Calculated properties

We ran hybrid DFT (HSE06) on tetragonal BaSrYNbO6 (I-4, tetragonal) and found that its volume is 14.5 Å³/atom.

We ran DFT (r2SCAN) on monoclinic MnPdNi (C2/m, monoclinic) (at 2.5 gigapascals) and found that its magnetic moment is 1.64 μB/atom.

We ran AM05 on trigonal Hf2C (P-3m1, trigonal) and found that its elastic constant C13 is 66.69 GPa, its elastic constant C33 is 283.2 GPa, its elastic constant C44 is 33.07 GPa, its Poisson's ratio (Hill average) is 0.297, its longitudinal speed of sound in a polycrystal is 4.354 km/s and its transverse speed of sound in a polycrystal is 2.341 km/s.

When tetragonal LaAgPb2Al (I-4m2, tetragonal) is calculated with LAK, the formation energy is -0.10 eV/atom.

When SnAu2H8 (P-1) (+0.8% uniaxial strain along [100]) is calculated with r2SCAN+D3(BJ), the lattice constant a is 4.626 Å, the lattice constant b is 4.985 Å, the lattice constant c is 6.093 Å, the density is 7.021 g/cm³, the mean distance to the nearest neighbour is 1.733 Å and the shortest distance from Au to its first shell of neighbours is 1.700 Å.

When tetragonal Sc2HfPd (P4/mmm, tetragonal) is calculated with N12-SX, the density of states within about 0.2 eV of the Fermi level is 0.706 states/eV per atom and the mean Fermi velocity is 4.206 10⁵ m/s.

We ran DFT (r2SCAN) on rhombohedral Al6Si5 (R-3c, rhombohedral) (same cell size and shape as Al6Ge5) and found that its bulk modulus is 68 GPa.

When unstrained NiMoO4 (C2/m) is measured, the ordered moment is 1.62 μB (for Ni, 1.5 K, neutron powder diffraction). We ran DFT (r2SCAN) on wolframite-type NiMoO4 (P2/c) (+0.8% uniaxial strain along [010]) and found that its largest spin moment on one atom is 1.640 μB, its energy relative to the unstrained cell is 0.319 meV/atom and its uniaxial stress, positive in tension is 1.387 GPa.

Experiment gives WV2O6 (P42/mnm) a = 4.629, c = 8.912 Å (trirutile, X-ray powder diffraction) and a density of 6.64 g/cm³ (trirutile, powder, X-ray density). When trirutile WV2O6 is calculated with DFT (r2SCAN), the lattice constant a is 4.621 Å, the lattice constant c is 8.867 Å, the density is 6.696 g/cm³, the mean distance to the nearest neighbour is 1.936 Å, the shortest distance from O to its first shell of neighbours is 1.928 Å and the longest distance from O to its first shell of neighbours is 2.014 Å.

When Mn3CuPtNi7 (Pmmm) is calculated with hybrid DFT (HSE06) (remark: doubtful), the volume is 12.2 Å³/atom.

When monoclinic Mg2Al2FeS6 (C2/m, monoclinic) is calculated with DFT (r2SCAN), the formation energy is -1.20 eV/atom.

When trigonal ZrPtSe2Te2 (P-3m1, trigonal) is calculated with v2-sregTM, the density of states within about 0.2 eV of the Fermi level is 0.217 states/eV per atom.